DFT results

In the lab, Pb (Fm-3m) shows a work function of 4 eV (photoelectric). We ran r2SCAN on the (10-10) surface of hcp Pb (P63/mmc) (17.9 Å film) (remark: doubtful: this method may have relaxed the cell to another structure than the given one) and found that its WF is 3.81 eV.

We ran PBE on an arsenic substitutional on sulfur (As_S) in a sheet of ordered GeSe₀.₇₅S₀.₂₅ (1 out of 4) (remark: doubtful) and found that its net spin magnetization integrated over the cell is 0.500 Bohr magnetons and its largest on-site spin moment is 0.037 Bohr magnetons.

In experiments on PbS (Fm-3m), the band gap is 0.41 eV (powder, diffuse reflectance). We ran PBE on rocksalt PbS and found that its calculated VBM–CBM gap is 0.29 eV.

We ran MACE-MPA-0 (machine-learned potential) on ordered Zr₀.₅Ti₀.₅Si (Pmn2₁) and found that its Voigt–Reuss–Hill shear modulus is 94.44 GPa and its E_VRH is 233.2 GPa.

When neutral selenium on the sulfur site (Se_S) in a sheet of MoSSe (36-atom supercell) is calculated with PW91 (remark: doubtful), the ionisation energy is 5.30 eV.

When ordered Na₀.₅Li₀.₅NbO₃ (R3) is calculated with LDA, the E_form is -2.88 eV per atom.

Experiment gives bulk MgWO4 (wolframite, monoclinic, P2/c) a band gap of 4.06 eV. When the (110) surface of MgWO4 (I41/amd) (9.5 Å film) is calculated with PBE0@PBE, the calculated smallest direct gap is 6.357 eV.

When Ni substituting for Cu in CuBiOTe (P4/nmm) (1 in 8) is calculated with r2SCAN (remark: doubtful: it includes the strain energy of another functional's geometry), the ΔE_sub is 0.43 eV.

When a neutral vacancy on the nitrogen sublattice (V_N) (next to 6 Sc) in ordered Sc₀.₅Al₀.₅N (R3̄m) (32-atom cell, μi = μi(pure element)) is calculated with TPSS (remark: doubtful: it includes the strain energy of another functional's geometry), the energy of formation is 4.16 eV.

We ran PBE on a (100)-oriented ordered In₀.₅Ga₀.₅Sb surface (Pmn2₁) (film thickness 8.9 Å) and found that its ionisation energy is 4.77 eV.

When ordered In₀.₄Ga₀.₆As (R3m) is calculated with PET-OMAD-S (machine-learned potential), the E_form is -0.24 eV per atom.

We ran LDA on the (100) surface of Si3C2Ge (Imm2) (4.9 Å film) and found that its calculated VBM–CBM gap is 0.00 eV.

We ran PBE on a (112̄0)-oriented AuNiSn₂ surface (P3̄m1) (film thickness 10.4 Å) and found that its mean NN distance is 2.624 Å, its film thickness (nucleus to nucleus) is 8.422 Å and its minimum nearest-neighbour distance is 2.563 Å.

We ran PBE on a (001)-oriented Ruddlesden-Popper Ba₂O₄Pb surface (film thickness 20.1 Å) and found that its mean NN distance is 2.329 Å, its film thickness (nucleus to nucleus) is 17.77 Å and its minimum nearest-neighbour distance is 2.154 Å.

When a neutral vacancy on the gold sublattice (V_Au) (site 4 of 4) in AgAu₃ (R3̄m) (32-atom supercell) is calculated with LDA (remark: doubtful), the density of electronic states g(E) within roughly 0.4 eV on either side of the Fermi level is 0.344 states/eV per atom.

When the (110) surface of Fe2PtNi (Pmmm) (6.3 Å film) is calculated with PBEsol, the γ_surf is 2.22 J/m^2.

We ran PET-MAD-S 1.6 (machine-learned potential) on a neutral Se interstitial in SnGe5Se6 (Pm) (24-atom cell, from the pure elements) and found that its energy of formation is 1.73 eV.

When a (100)-oriented ordered Ga₀.₅Al₀.₅N surface (Pmn2₁) (film thickness 6.3 Å) is calculated with LDA (remark: doubtful: it includes the strain energy of another functional's geometry), the γ_surf is 2.19 J/m^2.

We ran PBE on Cl₃FH₂In₂ (Fmmm) and found that its average bond length from Cl to its 2 closest atoms is 2.565 Å.

When a magnesium substitutional on scandium (Mg_Sc) (site 5 of 5) in InN₅SbSc₅ (P3m1) (1 out of 15) is calculated with PBE, the density of electronic states g(E) within roughly 0.4 eV on either side of the Fermi level is 0.163 states/eV per atom.

Experimentally, O2Ru (P42/mnm) has a work function of 5.1 eV. When a (110)-oriented modified-fluorite O₂Ru surface (film thickness 5.1 Å) is calculated with AM05, the WF is 4.63 eV.

When an iron substitutional on tantalum (Fe_Ta) in MoS₂Se₂Ta (P6̄m2) (1 out of 4) is calculated with LDA, the density of electronic states g(E) within roughly 0.4 eV on either side of the Fermi level is 0.256 states/eV per atom.

When Ag₄O₈SSe (F222) is calculated with LDA (remark: doubtful: it includes the strain energy of another functional's geometry), the E_form is -0.83 eV per atom.

When N substituting for S in Hf2SSeTe2 (P3m1) (1 in 4) is calculated with optB88-vdW, the density of electronic states g(E) within roughly 0.4 eV on either side of the Fermi level is 0.202 states/eV per atom.